rubidium germanium trichloride [R3c] by DFT (r2SCAN) → electronic permittivity by r2SCAN 3.89
CaF<sub>2</sub>·6H<sub>2</sub>O [C2] by r²SCAN+D3 → volume 8.8 Å³/atom
Tl2AuTaSe4 [C2] by vdW-DF-cx → formation energy -0.43 eV/atom
Fe<sub>4</sub>Pd [R-3m] by DFT (r2SCAN) → formation energy -0.01 eV/atom
AsNpTe [P4/nmm] by DFT (PBE) → net magnetic moment 0.00 μB/atom
CrO [R-3m] by r²SCAN+U → volume 11.5 Å³/atom
Hf<sub>6</sub>NiTe<sub>2</sub> [P-62m] by DFT (r2SCAN) → net magnetic moment 0.00 μB/atom
Cs3CoFeO5 [Cmcm] by r²SCAN+U → net magnetic moment 0.00 μB/atom
CuFeF6 [R-3] by r²SCAN+U → net magnetic moment 0.38 μB/atom
AsCrO<sub>5</sub> [Cc] by r²SCAN+U → volume 14.2 Å³/atom
N<sub>6</sub>ReTaY<sub>2</sub> [C2] by DFT (r2SCAN) → formation energy -1.20 eV/atom
Li2VO3 [R-3c] by DFT (r2SCAN) → net magnetic moment 0.17 μB/atom
F<sub>13</sub>KSb<sub>4</sub> [I4/m] by r²SCAN+D3 → volume 15.5 Å³/atom; vs measured: volume = 16.42 Å³/atom (diffraction)
AlCu<sub>3</sub>Mn<sub>2</sub> [P6<sub>3</sub>/mmc] by DFT (r2SCAN) → formation energy -0.19 eV/atom
CaF<sub>4</sub>Li<sub>2</sub> [P4/nmm] by DFT (r2SCAN) → density 2.90 g/cm³, energy above competing phases 47 meV/atom, cohesive energy 4.84 eV/atom
Br<sub>4</sub>PdPt [C2/c] by r²SCAN+rVV10 → net magnetic moment 0.00 μB/atom
NaMgPO<sub>4</sub>·H<sub>2</sub>O [Pmn2<sub>1</sub>] by DFT (r2SCAN) → net magnetic moment 0.00 μB/atom
CoMnO<sub>7</sub>P<sub>2</sub> [C2] by DFT (r2SCAN) → splitting of the conduction edge between the spins 0.00 eV
Mn<sub>5</sub>O<sub>15</sub>Pb<sub>2</sub>Sr<sub>3</sub> [R-3m] by r²SCAN+U → lead of parallel spins with both orders on one structure -59.9 meV per magnetic atom, change of the lead of parallel spins for each 1% more volume 3.19 meV per magnetic atom, size of the moments with parallel spins over that in the opposed order 1.03, excess volume of parallel spins over the opposed order 0.61 %, size of the change in the lead of parallel spins for 1% more volume 3.19 meV per magnetic atom, size of the change of volume that would bring the two orders level 18.3 %
Zn2Be4V3N9 [P1] by r²SCAN+rVV10 → density 4.34 g/cm³, cohesive energy 5.21 eV/atom
iron digermanide [Fm-3m] by DFT (r2SCAN) → net magnetic moment 0.00 μB/atom
Cu<sub>3</sub>O<sub>2</sub>Tl [P-3m1] by hybrid DFT (HSE06) → calculated least direct gap 1.77 eV
Li5Mn2N4 [P-42m] by DFT (r2SCAN) → density 3.00 g/cm³, cohesive energy 3.61 eV/atom
Sc2Ti3B4N3 [P-3m1] by DFT (PBE) → formation energy -1.43 eV/atom